Compound & Symmetry & Functional & Mean atomic volume [Å³ per atom] & measured \\
\hline
CaC2-type LuC2 & - & PBE & 13 & - \\
AlBr3 & P21/c & r2SCAN+rVV10 & 32 & volume = 33.86 Å³/atom (diffraction) \\